Formula & Space group & System & experiment & Functional & Remark & Calculated E$_{gap}$ [eV] \\
\hline
TaVO5 & I4mm & on the lattice of TaNbO5 & - & vdW-DF-cx & doubtful: the gap is so narrow that the bands may be crossed or inverted & 0.07 \\
GeSi2O6 & C222 & at 12 GPa & - & PBE+D3(BJ) & - & 4.61 \\
orthorhombic ZnGeN$_2$ & - & +3% biaxial strain in the (001) plane, other dimensions held & unstrained ZnGeN2 (Pna21): band gap = 3.3 eV (approximate value) & HSE06@PBE & - & 2.84 \\
TiSn$_2$S$_3$Se$_3$ & - & free-standing 2D crystal, +0.5% uniaxial strain along a shortest lattice vector & - & DFT-HSE06 & - & 0.86 \\
Si-III & - & - & band gap = 0.03 eV (BC8, direct) & PBE0 & - & 0.00 \\
AlF3 & Pm-3m & -0.75% biaxial strain in the (111) plane & unstrained AlF3 (R-3c): band gap = 11.0 eV (approximate value) & GW (G0W0 from PBEsol) & - & 12.57 \\
Ta$_2$Si$_3$C$_5$ & I-4m2 & - & - & DFT-r2SCAN & - & 0.00 \\
cubic perovskite SrTiO$_3$ & - & started as Pmmm & band gap = 3.25 eV (perovskite, ellipsometry) & GW (G0W0 from PBE) & - & 3.38 \\
KLaSTe & R3m & - & - & GW (G0W0 from PBEsol) & - & 2.61 \\
wurtzite AlP & - & - & AlP (F-43m): band gap = 2.45 eV (300 K, indirect) & r2SCAN0 & - & 3.59 \\
2H-WTe$_2$ & - & - & WTe2 (1T' monolayer, Pmn21): band gap = 0.06 eV (monolayer, film, ARPES) & DFT-HSE06 & - & 1.19 \\
BaCdPF & P4/nmm & - & - & DFT-PBE & - & 1.16 \\
α-MnS & Fm-3m & -2.4% biaxial strain in the (001) plane & - & revPBE & not the ground state & 0.00 \\
Nb$_2$VN$_3$ & P-6m2 & +1.2% biaxial strain in the (0001) plane & - & rSCAN & - & 0.00 \\
hexagonal CrSi$_2$ & - & +2.4% uniaxial strain along [0001] & unstrained CrSi2 (P6222): band gap = 0.3 eV (approximate value) & DFT-HSE06 & - & 1.44 \\
Cu$_2$CdSnTe$_2$S$_2$ & Fmm2 & +3% biaxial strain in the (001) plane, other dimensions held & - & AM05 & - & 0.00 \\
Janus SnSSe & - & - & SnSSe (alloy, P-3m1): band gap = 1.59 eV (nanostructure, diffuse reflectance) & GW (G0W0 from PBE) & - & 1.29 \\
GeGa$_2$S$_4$ & I-4m2 & on the lattice of GeSb2S4 & - & DFT-PBE & - & 0.00 \\
W$_4$SeTe$_7$ & P3m1 & +2% biaxial strain in the (0001) plane & - & rev-vdW-DF2 & - & 0.28 \\
LaYAl$_2$O$_6$ & P4/mmm & at 3 GPa & - & DFT-r2SCAN & - & 3.71 \\
tetragonal SnO & - & +1.6% biaxial strain in the (001) plane & unstrained SnO (P4/nmm): band gap = 0.7 eV (indirect, approximate) & rSCAN & - & 0.37 \\
VMoSe$_2$Te$_2$ & P-6m2 & - & - & DFT (LDA) & - & 0.00 \\
rock-salt HfN & Fm-3m & -2.4% biaxial strain in the (001) plane, other dimensions held & unstrained HfN (Fm-3m): band gap = 0 eV (a metal, no gap) & revPBE & - & 0.00 \\
La4CuInO8 & C2/m & - & - & r2SCAN+rVV10 & - & 0.41 \\